Within PET-OMAD-S (machine-learned potential), ordered In₀.₂₅Al₀.₇₅As [P4̄3m] is found to have a volume of 24.1 Å^3/atom. Within DFT (LDA), ordered ZnS₀.₅Te₀.₅ [R3m] (uniaxially strained by -1.5% along [0001]) is found to have a volume of 23.1 Å^3/atom. zinc-blende CdTe was studied in PET-OMAD-S+D3(BJ) (machine-learned potential), where its volume equals 33.0 Å^3/atom. In the lab, it shows a volume of 34.01 Å³/atom (diffraction). Be [P6₃/mmc] (at a pressure of 5 GPa) was studied in DFT-r2SCAN, where its volume equals 7.6 Å^3/atom. When Be (P63/mmc) at ambient pressure is measured, the volume is 8.11 Å³/atom (diffraction). GaAlBAs₃ [P3m1] ((112̄0) in-plane biaxial strain of +3%) was studied in WC, where its volume equals 20.7 Å^3/atom. CuAu-ordered Ga₀.₅Al₀.₅N was studied in LAK, where its volume equals 11.1 Å^3/atom. CuAl4 [I4/mmm] was studied in EAM (force field), where its volume equals 15.8 Å^3/atom. B1 CdO (at a pressure of 2 GPa) was studied in DFT-r2SCAN, where its volume equals 12.9 Å^3/atom. Experimentally, CdO (Fm-3m) at ambient pressure has a volume of 12.95 Å³/atom (diffraction).